SbAlP2 (Cm) by PBE → average electron effective mass 0.25 mₑ
Ni1 Pt1 Ru2 (No. 156), -1.5% biaxial strain in the (0001) plane by r2SCAN → Fermi velocity averaged over the Fermi surface 3.364 10⁵ m/s, elastic strain energy 10.32 meV per atom, average in-plane stress (tensile positive) -8.319 GPa
Fe2 Pt1 Ru1 (No. 123) by PBEsol → near-Fermi-level density of states (DOS, window half-width ≈ 0.4 eV) 1.031 states/eV per atom, maximum local spin moment 2.494 μ_B
Ti2V2Si3Sn (Pm), on the lattice of Ti2V2Si3Ge by PBE → average distance from each atom to its closest neighbor 2.453 angstrom, average of the 9 shortest interatomic distances from the Sn site 2.670 angstrom
S4 Ti1 Zr1 (No. 115), at 4 GPa by HSE06+D3(BJ) → calculated band gap 0.87 eV
Co3 Ni2 Si10 (No. 71), +1% biaxial strain in the (001) plane by r2SCAN → d_max from Ni to its first coordination shell 2.359 angstrom, lattice strain Δd/d_0 of the (001) planes -0.797 %
Pb1 Si11 (No. 156) by SevenNet-l3i5 (machine-learned potential) → G_H 31.81 GPa, Hill-averaged Young's modulus 83.00 GPa, elastic constant C11 127.9 GPa, elastic constant C12 48.98 GPa, elastic constant C13 46.49 GPa, elastic constant C33 101.4 GPa
Mo2 S1 Se3 (No. 156), +3% biaxial strain in the (0001) plane by rev-vdW-DF2 → lattice strain Δd/d_0 of the (0001) planes -1.347 %
Al2PAs (R3m), -1% biaxial strain in the (0001) plane by LDA → average electron effective mass 0.32 mₑ
VO2 (I4/mmm) by PBEsol → volume per atom 23.1 Å^3/atom; vs measured: VO2 (P21/c): volume = 9.84 Å³/atom (diffraction)
Ga3 In1 P3 Sb1 (No. 25) by PBE → enthalpy of formation -0.26 eV atom⁻¹
Cs2NiSb2 (Cmcm) by PBE → lattice constant a 7.843 angstrom, b lattice parameter 14.83 angstrom, length of lattice vector c 6.661 angstrom